Computed values

compound & symmetry & system & measured & theory & remark & ionization energy [eV] \\
\hline
Sn3SiGeC3 & R3m & (11-20) surface, 3.6 Å film & - & revTPSS & - & 4.34 \\
rutile-type MgH$_{2}$ (001) surface & - & 13.5 Å thick & - & r2SCAN & - & 5.62 \\
brucite H$_{2}$MgO$_{2}$ & P$\bar{3}$m1, no. 164 & 2D slab, layer count 1 & - & LDA & - & 4.74 \\
indium arsenide (InAs) & - & (110) slab, thickness ~13 Å, Sb replacing the outermost As atoms & - & HSE06 & - & 4.86 \\
rhombohedral BiSbSe$_{3}$ & R3m, no. 160 & 2D slab, layer count 2 & - & r2SCAN+rVV10 & doubtful & 5.72 \\
trigonal ordered GaSe$_{0.5}$S$_{0.5}$ & P3m1, no. 156 & 2D slab, layer count 1 & - & PBE+D3 & doubtful & 6.01 \\
NaSnP & P63mc & (11-20) surface, 9.8 Å film & - & r2SCAN & - & 3.87 \\
orthorhombic AlBN$_{2}$ (010) surface & Pmc2$_{1}$, no. 26 & 5.0 Å thick & - & vdW-DF & - & 6.22 \\
β-Zn$_{2}$BaP$_{2}$ (100) surface & - & 7.9 Å thick & Zn2BaP2 (I4/mmm): ionisation energy 4.9 eV (powder, photoelectron yield spectroscopy) & r2SCAN & - & 3.92 \\
ferroelectric NaNO$_{2}$ (010) surface & - & 13.6 Å thick & - & PBE0@PBE & - & 7.95 \\
rhombohedral Ca$_{2}$NF (11$\bar{2}$0) surface & R$\bar{3}$m, no. 166 & 7.1 Å thick & - & PBEsol+D3(BJ) & - & 2.92 \\
alpha-quartz GeO2 & P3121 & (0001) surface, 9.4 Å film & - & PBE & - & 8.06 \\